With HSE06+D3(BJ), we obtain for Sn substituting for Hf in 1T-HfTe2 (P-3m1) (1 in 9) a density of states N(E) averaged over approximately EF ± 0.4 eV of 0.192 states/eV per atom.
Calculations on Co substituting for Ni in Sr2NiSi3 (Pmm2) (1 in 4) with HSE06 yield a density of states N(E) averaged over approximately EF ± 0.4 eV of 0.312 states/eV per atom.
With PBEsol, we obtain for Al3CuTi2 (P63/mmc) a density of states N(E) averaged over approximately EF ± 0.4 eV of 0.819 states/eV per atom, a spin polarisation near the Fermi level of -6.06 %, a modulus of rigidity (Hill average) of 94.23 GPa, an isotropic Young's modulus in the Voigt–Reuss–Hill (VRH) scheme of 226.2 GPa, an elastic stiffness c11 of 255.0 GPa and an elastic stiffness c12 of 53.56 GPa.
With vdW-DF3-opt1, we obtain for platinum replacing gold (Pt_Au) (next to 8 Au and 4 Cu) in CuAu4 (I4/mmm) (1 in 20) (remark: doubtful: the k-mesh, or the interpolation on it, may be too coarse) a density of states N(E) averaged over approximately EF ± 0.4 eV of 0.270 states/eV per atom.
With PBEsol, we obtain for Pd substituting for Rh in RhCo2Ni3Al6 (P4mm) (1 in 4) a density of states N(E) averaged over approximately EF ± 0.4 eV of 0.469 states/eV per atom and a largest local spin magnetic moment μ_spin of 0.000 μ_B.
Calculations on IrMgSrO6 (P312) with AM05 yield a density of states N(E) averaged over approximately EF ± 0.4 eV of 0.548 states/eV per atom.
Calculations on Ta (Im-3m) with LDA (VWN) yield a density of states N(E) averaged over approximately EF ± 0.4 eV of 1.379 states/eV per atom.
Calculations on Hf3TaN4 (Pmm2) with AM05 yield a density of states N(E) averaged over approximately EF ± 0.4 eV of 0.310 states/eV per atom.
Calculations on CuY2Te (P21/m) with TM yield a density of states N(E) averaged over approximately EF ± 0.4 eV of 0.718 states/eV per atom.
Calculations on Y substituting for Sm in KSmS2 (R-3m) (1 in 7) with PBEsol yield a density of states N(E) averaged over approximately EF ± 0.4 eV of 1.455 states/eV per atom, a spin polarisation near the Fermi level of 99.77 %, a total magnetic moment per cell of 30 μ_B and a largest local spin magnetic moment μ_spin of 5.219 μ_B.
With HSE06, we obtain for a neutral tantalum vacancy defect (Vac_Ta) (site 3 of 3) in TiTa3C3Si (Cm) (24-atom cell) a density of states N(E) averaged over approximately EF ± 0.4 eV of 0.235 states/eV per atom.
Calculations on Ag3PdLa4 (P4/mmm) with HSE12 yield a density of states N(E) averaged over approximately EF ± 0.4 eV of 0.655 states/eV per atom.
Calculations on neutral antisite zirconium on the magnesium sublattice (Zr_Mg) in AgAuZrMg (F-43m) (32-atom cell) with OFR2 yield a density of states N(E) averaged over approximately EF ± 0.4 eV of 0.595 states/eV per atom.
With AM05, we obtain for NiRhVTa5 (Pmm2) a density of states N(E) averaged over approximately EF ± 0.4 eV of 0.881 states/eV per atom.
With PBEsol, we obtain for cadmium replacing indium (Cd_In) in InPt2Ba5 (Fmmm) (1 in 4) a density of states N(E) averaged over approximately EF ± 0.4 eV of 0.781 states/eV per atom.
With OFR2, we obtain for a neutral native lanthanum interstitial (La_i) in Al11FeLa (P-1) (26-atom cell) a density of states N(E) averaged over approximately EF ± 0.4 eV of 0.512 states/eV per atom.
Calculations on L12 Ni3Cr with PBEsol yield a density of states N(E) averaged over approximately EF ± 0.4 eV of 1.199 states/eV per atom, a spin polarisation near the Fermi level of 65.96 % and a largest local spin magnetic moment μ_spin of 2.008 μ_B.
Calculations on a neutral interstitial oxygen atom (O_i) in Y8As4PSe3 (R-3m) (32-atom cell) with PBEsol yield a density of states N(E) averaged over approximately EF ± 0.4 eV of 0.224 states/eV per atom.
With r2SCAN, we obtain for a neutral native yttrium interstitial (Y_i) in CuYSi (P63/mmc) (24-atom cell) a density of states N(E) averaged over approximately EF ± 0.4 eV of 0.442 states/eV per atom.
Calculations on tin replacing indium (Sn_In) (next to 4 In and 8 Ti) in In3Ti5 (Cmmm) (1 in 12) with LDA yield a density of states N(E) averaged over approximately EF ± 0.4 eV of 1.266 states/eV per atom.
Calculations on D03 GaFe3 (Fm-3m) with r2SCAN yield a density of states N(E) averaged over approximately EF ± 0.4 eV of 0.753 states/eV per atom, a spin polarisation near the Fermi level of -56.16 % and a largest local spin magnetic moment μ_spin of 2.666 μ_B. Experimentally, GaFe3 (Fm-3m) has an ordered moment of 2.5 μB (for Fe).
With HSE03, we obtain for aluminum replacing gallium (Al_Ga) (5-fold site) in Ga3ZnLa (I4mm) (1 in 15) a density of states N(E) averaged over approximately EF ± 0.4 eV of 0.228 states/eV per atom.
With r2SCAN, we obtain for Ga2Mo2C (P63/mmc) a density of states N(E) averaged over approximately EF ± 0.4 eV of 0.400 states/eV per atom.
With PBEsol, we obtain for zinc replacing indium (Zn_In) in In3Ag2RhLa3 (P31m) (1 in 9) a density of states N(E) averaged over approximately EF ± 0.4 eV of 0.867 states/eV per atom.